Calculated properties

Within PET-OMat-S (machine-learned potential), cubic Cu1 In1 Ni1 [F-43m] is found to have a shear modulus (Hill average) of 13.97 GPa, a Young's modulus (Hill average) of 39.93 GPa, an elastic constant C11 of 113.1 GPa, an elastic constant C12 of 84.87 GPa, an elastic constant C44 of 13.86 GPa and a Poisson's ratio (Hill average) of 0.429.
Within HSE03+SOC, rhombohedral Cl1 La2 N1 [R-3m] is found to have a volume of 21.8 Å³/atom.
Within HSE03, Heusler MgNi2In [Fm-3m] is found to have a density of states within about 0.2 eV of the Fermi level of 0.439 states/eV per atom and a mean Fermi velocity of 7.889 10⁵ m/s.
trigonal Mo1 N3 Nb1 Zr1 [P-3m1] was studied in GGA-PBEsol, where its elastic constant C33 equals 584.9 GPa, its elastic constant C44 equals 136.5 GPa, its Poisson's ratio (Hill average) equals 0.283, its longitudinal speed of sound in a polycrystal equals 7.954 km/s, its transverse speed of sound in a polycrystal equals 4.373 km/s and its elastic Debye temperature equals 660.1 K.
Within HSE, BaCdO2 [P3121] is found to have a volume of 19.7 Å³/atom. Measurements on BaCdO2 (Pnma) find a volume of 16.86 Å³/atom (diffraction).
Within r2SCAN+D3(BJ), RuO2 [P42/mnm] is found to have a volume of 10.3 Å³/atom. Experimentally, it has a volume of 10.46 Å³/atom (diffraction).
Within rVV10, Ti2SSe3 [C2/m] is found to have a volume of 21.9 Å³/atom.
Within r²SCAN, tetragonal Ga1 N2 Y1 [P-4m2] is found to have an energy of formation of -1.00 eV/atom.
Within MGGAC, monoclinic Br2 Ga1 I1 [C2/m] (remark: doubtful) is found to have a hole mass (harmonic mean over directions) of 3.811 m_e.
Within optB88-vdW, MgScZr2N [P4/mmm] is found to have a volume of 18.3 Å³/atom.
tetragonal Br1 La3 O4 [P4/mmm] was studied in DD-r2SCANH, where its calculated smallest direct gap equals 5.173 eV.
hexagonal C1 Mg1 N2 [P63/mmc] (at 1.5 GPa) was studied in r²SCAN, where its change in volume equals -1.464 %.
rhombohedral Hf1 Mg1 O3 [R3c] was studied in GGA-PBEsol, where its lowest optical phonon at the zone centre (negative if imaginary) equals 155.4 cm⁻¹, its mean electronic relative permittivity equals 4.169, its long-wavelength refractive index (mean over directions) equals 2.042 and its birefringence (extraordinary less ordinary index) equals -0.029.
cubic Cu2 Mg1 Y1 [Fm-3m] was studied in HISS, where its volume equals 18.7 Å³/atom.
Within HSE, tetragonal Ag2 Mg1 Se4 Si1 [I-42m] is found to have a calculated band gap of 1.78 eV.
Within PBEsol+D3(BJ), trigonal Cu2 Ga3 [P-3m1] is found to have a density of states within about 0.2 eV of the Fermi level of 0.357 states/eV per atom.
rhombohedral Au1 Cs2 H1 [R-3m] was studied in MS1, where its energy of formation equals -0.23 eV/atom.
orthorhombic Co1 S1 Sb1 [Pca21] was studied in HSE, where its volume equals 16.4 Å³/atom. As measured, Co1 S1 Sb1 (Pmn21) has a volume of 17.15 Å³/atom (diffraction).
orthorhombic Ir5 Ru1 [Cmmm] (+1% biaxial strain in the (001) plane) was studied in SevenNet-l3i5 (machine-learned potential), where its volume equals 14.5 Å³/atom.
orthorhombic C4 Hf1 Nb1 Ti2 [Pmm2] was studied in PET-OMAD-S (machine-learned potential), where its shear modulus (Hill average) equals 163.2 GPa, its Young's modulus (Hill average) equals 402.5 GPa, its Poisson's ratio (Hill average) equals 0.233, its longitudinal speed of sound in a polycrystal equals 7.662 km/s, its transverse speed of sound in a polycrystal equals 4.520 km/s and its elastic Debye temperature equals 674.8 K.
Within r²SCAN, tetragonal Ag1 Al1 Zr2 [I4/mmm] is found to have a resistivity from phonons at 300 K (in the basal plane) of 24.33 μΩ cm, a resistivity from phonons at 300 K (along c) of 42.12 μΩ cm, an electron-phonon coupling constant λ of 0.502 and an electrons' mean free path at 300 K of 4.392 nm.
Within r²SCAN, tetragonal Ag1 Pd2 Sc1 [P4/mmm] (on the lattice of ScPd2Cu) is found to have a density of states within about 0.2 eV of the Fermi level of 0.248 states/eV per atom, a mean Fermi velocity of 3.047 10⁵ m/s, a Drude plasma energy (mean over directions) of 2.685 eV, a Drude plasma energy (in the basal plane) of 2.794 eV, a Drude plasma energy (along c) of 2.454 eV and a resistivity times mean free path, ρλ (mean over directions) of 43.96 10⁻¹⁶ Ω m².
Within PBE0, rhombohedral Ga1 In3 S1 Se3 [R3m] (+1.5% shear strain between [1-100] and [0001]) is found to have a calculated smallest direct gap of 1.877 eV.
MoSiC2 [Pmn21] was studied in LAK (remark: doubtful: it includes the strain energy of another functional's geometry), where its energy of formation equals 0.32 eV/atom.